Simulation summary

MACE-MPA-0 (machine-learned potential) run on FeGeSiO6 (space group P2) (remark: without LO-TO splitting) finished: highest zone-center phonon frequency = 978 cm-1
vdW-DF-C09 run on Ti2LaKO6 (space group Amm2, #38), -1% biaxial strain in the (001) plane finished: energy relative to the unstrained cell = 2.887 meV/atom, mean in-plane stress, positive in tension = -4.032 GPa
HSE06 run on ZnSnO3 (space group Pnma), on the lattice of CdSnO3 finished: calculated smallest direct gap = 2.619 eV; vs experiment: unstrained ZnSnO3 (R-3): optical gap = 3.7 eV (at an unstated temperature, by optical absorption)
PBEsol run on Ni3Pb2S2 (space group R-3m), +1.5% biaxial strain in the (0001) plane finished: volume = 17.5 Å³/atom; vs experiment: unstrained Ni3Pb2S2 (R-3m): volume = 17.51 Å³/atom (diffraction)
PBEsol run on hcp Al (space group P63/mmc, #194), +1% biaxial strain in the (0001) plane, other dimensions held finished: mean distance to the nearest neighbour = 2.856 Å, shortest distance from Al to its first shell of neighbours = 2.856 Å, longest distance from Al to its first shell of neighbours = 2.881 Å
SevenNet-l3i5 (machine-learned potential) run on ZrSi2CGe2 (space group Imm2) finished: lowest optical phonon at the zone centre (negative if imaginary) = 76.64 cm⁻¹
r²SCAN run on TaW2Mo2C5 (space group P3m1) finished: volume = 10.6 Å³/atom
PBE+D3 run on wurtzite GaAs finished: elastic constant C33 = 150.6 GPa, elastic constant C44 = 32.25 GPa, Poisson's ratio (Hill average) = 0.250, Vickers hardness (empirical estimate) = 6.055 GPa, longitudinal speed of sound in a polycrystal = 4.852 km/s, transverse speed of sound in a polycrystal = 2.801 km/s; vs experiment: GaAs (F-43m): Poisson's ratio = 0.24, longitudinal speed of sound = 5.24 km/s, transverse speed of sound = 3.35 km/s (single crystal, 300 K, piezoelectrically active shear mode); GaAs (zinc blende, F-43m): microindentation hardness = 721 kgf/mm² (20 g load, PMT-3 microhardness tester)
PBEsol run on TiSSe, sheet, +1.5% uniaxial strain in its plane, at right angles to a shortest lattice vector finished: mean distance to the nearest neighbour = 2.440 Å, height between the outermost atoms = 2.951 Å, shortest distance from Se to its first shell of neighbours = 2.550 Å, longest distance from Se to its first shell of neighbours = 2.565 Å, transverse strain in the plane = -0.316 %
PBE run on Zr2BiLiO6 (space group P4/mmm, #123) (remark: without LO-TO splitting) finished: highest zone-center phonon frequency = 750 cm-1
SCAN run on SnAuMgAg (space group F-43m, #216), on the lattice of LiMgAuSn finished: density of states within about 0.2 eV of the Fermi level = 0.238 states/eV per atom, mean Fermi velocity = 9.597 10⁵ m/s
PBE run on Fe6ZrSi6 (space group Cmmm, #65), +1.5% uniaxial strain along [1-100] (remark: doubtful) finished: density of states within about 0.4 eV of the Fermi level = 0.820 states/eV per atom, largest spin moment on one atom = 1.411 μB, energy relative to the unstrained cell = 2.414 meV/atom, uniaxial stress, positive in tension = 4.021 GPa